First-principles data

Mg7 N6 Si1 [Ibam, no. 72] by r2SCAN => lattice thermal conductivity in its best direction at 300 K by the Boltzmann equation in r2SCAN 8.91 W/(m K)
Ir2 P10 Pt3 [P21/c, no. 14], temperature: 300 by r2SCAN => lattice thermal conductivity in its best direction at 300 K by the Boltzmann equation in r2SCAN 49.67 W/(m K), mean lattice thermal conductivity with one isotope of each element at 300 K by the Boltzmann equation in r2SCAN 42.94 W/(m K), share of the heat-carrying phonons' scattering that is by four-phonon collisions at 300 K by the Boltzmann equation in r2SCAN 2.0 %, free path beyond which half of the heat is carried at 300 K by the Boltzmann equation in r2SCAN 233.1 nm, lattice thermal conductivity along a at 300 K by the Boltzmann equation in r2SCAN 30.97 W/(m K), lattice thermal conductivity along b at 300 K by the Boltzmann equation in r2SCAN 49.67 W/(m K)
Al3 As4 In1 [I-42m, no. 121], temperature: 300 by r2SCAN+rVV10 => lattice thermal conductivity in its best direction at 300 K by the Boltzmann equation in r2SCAN 29.34 W/(m K), mean lattice thermal conductivity with one isotope of each element at 300 K by the Boltzmann equation in r2SCAN 27.93 W/(m K), share of the heat-carrying phonons' scattering that is by four-phonon collisions at 300 K by the Boltzmann equation in r2SCAN 12.7 %, free path beyond which half of the heat is carried at 300 K by the Boltzmann equation in r2SCAN 340.4 nm, lattice thermal conductivity along a at 300 K by the Boltzmann equation in r2SCAN 29.34 W/(m K), lattice thermal conductivity along b at 300 K by the Boltzmann equation in r2SCAN 29.34 W/(m K)
Hf1 O1 S1 [P213, no. 198], temperature: 300 by r2SCAN => lattice thermal conductivity in its best direction at 300 K by the Boltzmann equation in r2SCAN 9.11 W/(m K), mean lattice thermal conductivity with one isotope of each element at 300 K by the Boltzmann equation in r2SCAN 9.19 W/(m K), share of the heat-carrying phonons' scattering that is by four-phonon collisions at 300 K by the Boltzmann equation in r2SCAN 2.5 %, free path beyond which half of the heat is carried at 300 K by the Boltzmann equation in r2SCAN 55.8 nm, lattice thermal conductivity along a at 300 K by the Boltzmann equation in r2SCAN 9.11 W/(m K), lattice thermal conductivity along b at 300 K by the Boltzmann equation in r2SCAN 9.11 W/(m K)
B-Nb2O5 [C2/c] by r2SCAN => lattice thermal conductivity in its best direction at 300 K by the Boltzmann equation in r2SCAN 8.22 W/(m K)
Bi2 Cs7 Nb1 Sb2 [Pmn21, no. 31], temperature: 300 by r2SCAN+rVV10 => lattice thermal conductivity in its best direction at 300 K by the Boltzmann equation in r2SCAN 0.22 W/(m K), mean lattice thermal conductivity with one isotope of each element at 300 K by the Boltzmann equation in r2SCAN 0.21 W/(m K), share of the heat-carrying phonons' scattering that is by four-phonon collisions at 300 K by the Boltzmann equation in r2SCAN 12.4 %, free path beyond which half of the heat is carried at 300 K by the Boltzmann equation in r2SCAN 12.3 nm, lattice thermal conductivity along a at 300 K by the Boltzmann equation in r2SCAN 0.21 W/(m K), lattice thermal conductivity along b at 300 K by the Boltzmann equation in r2SCAN 0.22 W/(m K)
cubic spinel Zn2GeO4 [Fd-3m], temperature: 300 by r2SCAN => lattice thermal conductivity in its best direction at 300 K by the Boltzmann equation in r2SCAN 11.00 W/(m K), mean lattice thermal conductivity with one isotope of each element at 300 K by the Boltzmann equation in r2SCAN 11.22 W/(m K), share of the heat-carrying phonons' scattering that is by four-phonon collisions at 300 K by the Boltzmann equation in r2SCAN 8.1 %, free path beyond which half of the heat is carried at 300 K by the Boltzmann equation in r2SCAN 71.3 nm, lattice thermal conductivity along a at 300 K by the Boltzmann equation in r2SCAN 11.00 W/(m K), lattice thermal conductivity along b at 300 K by the Boltzmann equation in r2SCAN 11.00 W/(m K)
Al9 Bi2 Ca1 Sb7 Te1 [R3m, no. 160], temperature: 300 by r2SCAN => lattice thermal conductivity in its best direction at 300 K by the Boltzmann equation in r2SCAN 17.01 W/(m K), mean lattice thermal conductivity with one isotope of each element at 300 K by the Boltzmann equation in r2SCAN 13.23 W/(m K), share of the heat-carrying phonons' scattering that is by four-phonon collisions at 300 K by the Boltzmann equation in r2SCAN 25.0 %, free path beyond which half of the heat is carried at 300 K by the Boltzmann equation in r2SCAN 80.3 nm, lattice thermal conductivity along a at 300 K by the Boltzmann equation in r2SCAN 17.01 W/(m K), lattice thermal conductivity along b at 300 K by the Boltzmann equation in r2SCAN 17.01 W/(m K)
Y2Si2O7 [P21/m] by r2SCAN => lattice thermal conductivity in its best direction at 300 K by the Boltzmann equation in r2SCAN 8.05 W/(m K)
Be1 Ga2 O4 [I-42d, no. 122], temperature: 300 by r2SCAN => lattice thermal conductivity in its best direction at 300 K by the Boltzmann equation in r2SCAN 25.65 W/(m K), mean lattice thermal conductivity with one isotope of each element at 300 K by the Boltzmann equation in r2SCAN 24.99 W/(m K), share of the heat-carrying phonons' scattering that is by four-phonon collisions at 300 K by the Boltzmann equation in r2SCAN 3.1 %, free path beyond which half of the heat is carried at 300 K by the Boltzmann equation in r2SCAN 91.4 nm, lattice thermal conductivity along a at 300 K by the Boltzmann equation in r2SCAN 23.99 W/(m K), lattice thermal conductivity along b at 300 K by the Boltzmann equation in r2SCAN 23.99 W/(m K)
Ge1 Pb1 Sn2 Te4 [Cm, no. 8] by r2SCAN+rVV10 => lattice thermal conductivity in its best direction at 300 K by the Boltzmann equation in r2SCAN 1.01 W/(m K)
rutile GeO2 [P42/mnm], temperature: 300, grain: 5 by r2SCAN => lattice thermal conductivity in its best direction at 300 K by the Boltzmann equation in r2SCAN 62.23 W/(m K), mean lattice thermal conductivity with one isotope of each element at 300 K by the Boltzmann equation in r2SCAN 49.36 W/(m K), share of the heat-carrying phonons' scattering that is by four-phonon collisions at 300 K by the Boltzmann equation in r2SCAN 2.4 %, free path beyond which half of the heat is carried at 300 K by the Boltzmann equation in r2SCAN 61.9 nm, lattice thermal conductivity along a at 300 K by the Boltzmann equation in r2SCAN 39.05 W/(m K), lattice thermal conductivity along b at 300 K by the Boltzmann equation in r2SCAN 39.05 W/(m K); vs measured: GeO2 (P42/mnm): thermal conductivity 52.9 W/(m K) (film, 1100 nm, along c, 300 K, time-domain thermoreflectance)
N3 Ta1 Zn2 [Imm2, no. 44], temperature: 300 by r2SCAN => lattice thermal conductivity in its best direction at 300 K by the Boltzmann equation in r2SCAN 49.27 W/(m K), mean lattice thermal conductivity with one isotope of each element at 300 K by the Boltzmann equation in r2SCAN 41.59 W/(m K), share of the heat-carrying phonons' scattering that is by four-phonon collisions at 300 K by the Boltzmann equation in r2SCAN 7.5 %, free path beyond which half of the heat is carried at 300 K by the Boltzmann equation in r2SCAN 131.3 nm, lattice thermal conductivity along a at 300 K by the Boltzmann equation in r2SCAN 49.27 W/(m K), lattice thermal conductivity along b at 300 K by the Boltzmann equation in r2SCAN 31.15 W/(m K)
Ca2 O16 Te7 [C2, no. 5], temperature: 300 by r2SCAN => lattice thermal conductivity in its best direction at 300 K by the Boltzmann equation in r2SCAN 0.85 W/(m K), mean lattice thermal conductivity with one isotope of each element at 300 K by the Boltzmann equation in r2SCAN 0.70 W/(m K), share of the heat-carrying phonons' scattering that is by four-phonon collisions at 300 K by the Boltzmann equation in r2SCAN 26.1 %, free path beyond which half of the heat is carried at 300 K by the Boltzmann equation in r2SCAN 7.0 nm, lattice thermal conductivity along a at 300 K by the Boltzmann equation in r2SCAN 0.70 W/(m K), lattice thermal conductivity along b at 300 K by the Boltzmann equation in r2SCAN 0.57 W/(m K)
Cd1 Cs2 Se4 Sn1 [C2/c, no. 15], temperature: 300 by r2SCAN+rVV10 => lattice thermal conductivity in its best direction at 300 K by the Boltzmann equation in r2SCAN 0.31 W/(m K), mean lattice thermal conductivity with one isotope of each element at 300 K by the Boltzmann equation in r2SCAN 0.29 W/(m K), share of the heat-carrying phonons' scattering that is by four-phonon collisions at 300 K by the Boltzmann equation in r2SCAN 26.0 %, free path beyond which half of the heat is carried at 300 K by the Boltzmann equation in r2SCAN 12.2 nm, lattice thermal conductivity along a at 300 K by the Boltzmann equation in r2SCAN 0.31 W/(m K), lattice thermal conductivity along b at 300 K by the Boltzmann equation in r2SCAN 0.31 W/(m K)
Ba2ZnN2 [I4/mmm], temperature: 300 by r2SCAN => lattice thermal conductivity in its best direction at 300 K by the Boltzmann equation in r2SCAN 3.22 W/(m K), mean lattice thermal conductivity with one isotope of each element at 300 K by the Boltzmann equation in r2SCAN 2.80 W/(m K), share of the heat-carrying phonons' scattering that is by four-phonon collisions at 300 K by the Boltzmann equation in r2SCAN 15.2 %, free path beyond which half of the heat is carried at 300 K by the Boltzmann equation in r2SCAN 7.7 nm, lattice thermal conductivity along a at 300 K by the Boltzmann equation in r2SCAN 2.56 W/(m K), lattice thermal conductivity along b at 300 K by the Boltzmann equation in r2SCAN 2.56 W/(m K)